SevenNet-0 (machine-learned potential) predicts that orthorhombic Ti2FeCoNi2GaAl [Pmm2] has a cell volume per atom of 12.5 Å³/atom.
In the lab, unstrained CsPbBr3 (Pnma) shows a volume of 39.83 Å³/atom (diffraction). N12 predicts that orthorhombic CsPbBr3 [Cmcm] (+1% axial strain in the [100] direction) has a cell volume per atom of 39.6 Å³/atom.
SOGGA11 predicts that monoclinic CoNi5 [P2/m] (+1.5% isotropic strain within the (100) plane) has a cell volume per atom of 12.0 Å³/atom.
r2SCAN meta-GGA gives tetragonal Co9B2Ge4 [I-42m] (+3% axial strain in the [001] direction) a cell volume per atom of 10.8 Å³/atom.
Experiment gives Pt3In (Pm-3m) a volume of 15.86 Å³/atom (diffraction). HSE03 predicts that Pt3In [I4/mmm] has a cell volume per atom of 16.3 Å³/atom.
rev-vdW-DF2 predicts that TiSn2S3Se3 [R3] has a cell volume per atom of 23.7 Å³/atom.
r2SCAN meta-GGA gives rhombohedral AgCu2Sn4 [R-3m] a cell volume per atom of 21.4 Å³/atom.
r2SCAN meta-GGA gives orthorhombic CoRu2 [Cmcm] a cell volume per atom of 12.4 Å³/atom.